BiF12MgSb [No. 1] was studied in r2SCAN+rVV10, where its mean atomic volume equals 13 Å3/atom. Within SevenNet-0+D3(BJ) (machine-learned potential), IrSnTe [P21/c] is found to have a mean atomic volume of 22 Å3/atom. AsKZn [No. 187] was studied in MACE-MPA-0 (machine-learned potential), where its mean atomic volume equals 28 Å3/atom. When AsKZn (P63/mmc) is measured, the volume is 26.43 Å³/atom (diffraction). AlPt [No. 12] was studied in DFT-PBEsol, where its mean atomic volume equals 15 Å3/atom. BaMgC2N4 [P2/m] was studied in DFT-HSE06, where its mean atomic volume equals 15 Å3/atom. tin (Sn) [No. 223] was studied in DFT-PBEsol, where its mean atomic volume equals 27 Å3/atom. In the lab, Sn (I41/amd) shows a volume of 27.05 Å³/atom (diffraction). Within DFT-PBEsol, CsRb2Mg3H9 [R3m] is found to have a mean atomic volume of 15 Å3/atom. ZrOsIrAl [F-43m] was studied in DFT-PBEsol, where its mean atomic volume equals 15 Å3/atom. Ba4GeO8Si [No. 31] (at 4 GPa) was studied in PET-OMat-S (machine-learned potential), where its mean atomic volume equals 16 Å3/atom. Within DFT-r2SCAN, Ca3MgRh4N4 [I4/mmm] is found to have a mean atomic volume of 15 Å3/atom. Cd3FI2P [No. 6] was studied in AM05, where its mean atomic volume equals 33 Å3/atom. Mg5Se2Te3 [No. 119] (-1.6% axial strain in the [001] direction) was studied in DFT (LDA), where its mean atomic volume equals 30 Å3/atom. Within MACE-MPA-0 (machine-learned potential), Cu2Sc3Zn [No. 123] is found to have a mean atomic volume of 18 Å3/atom. omega-Nb [P6/mmm] (+3% uniaxial strain along [1-100]) was studied in EAM (force field), where its mean atomic volume equals 19 Å3/atom. When unstrained Nb (Im-3m) is measured, the volume is 17.98 Å³/atom (diffraction). Ca2CdPd2 [No. 12] was studied in DFT-PBEsol, where its mean atomic volume equals 22 Å3/atom. Cl6PtS2 [No. 2] (at 2 GPa) was studied in r2SCAN+D3(BJ), where its mean atomic volume equals 23 Å3/atom. AlGaTi [No. 129] was studied in vdW-DF-cx, where its mean atomic volume equals 16 Å3/atom. Within HSEsol, AlGa3Pd4Y2 [No. 38] is found to have a mean atomic volume of 18 Å3/atom. Within SevenNet-l3i5 (machine-learned potential), K6O2S [No. 162] is found to have a mean atomic volume of 30 Å3/atom. Within OFR2, Pt2CuAl [I4/mmm] is found to have a mean atomic volume of 14 Å3/atom. Ag2AuNaS2 [No. 12] was studied in DFT-HSE06, where its mean atomic volume equals 28 Å3/atom. Cr2Fe [No. 63] was studied in DFT-PBEsol, where its mean atomic volume equals 11 Å3/atom. Within rev-vdW-DF2, 3R graphite (carbon) (at 4.5 GPa) is found to have a mean atomic volume of 8 Å3/atom. In the lab, C (R-3m) at ambient pressure shows a volume of 8.74 Å³/atom (diffraction). Within MACE-MPA-0 (machine-learned potential), C3Ga2ScZr6 [No. 12] is found to have a mean atomic volume of 18 Å3/atom. Within DFT-HSE06, AgCaCdY [No. 216] is found to have a mean atomic volume of 26 Å3/atom. Ag2AuTlTiS4 [P-42m] was studied in HSE12, where its mean atomic volume equals 26 Å3/atom. CrB-type molybdenum monoboride (+1.2% isotropic strain within the (100) plane) was studied in DFT-PBEsol, where its mean atomic volume equals 10 Å3/atom. In experiments on unstrained MoB (I41/amd), the volume is 10.23 Å³/atom (diffraction). GeS3SeZr [No. 36] was studied in optB86b-vdW, where its mean atomic volume equals 22 Å3/atom. GeSi8C [R3m] was studied in DFT-PBEsol, where its mean atomic volume equals 18 Å3/atom. Within DFT-PBEsol, AgAuCaIn [No. 216] is found to have a mean atomic volume of 21 Å3/atom. AsIn2P [No. 160] (+3% isotropic strain within the (0001) plane) was studied in DFT-r2SCAN, where its mean atomic volume equals 28 Å3/atom. BaCaF6Sr [No. 44] was studied in DFT (LDA), where its mean atomic volume equals 15 Å3/atom.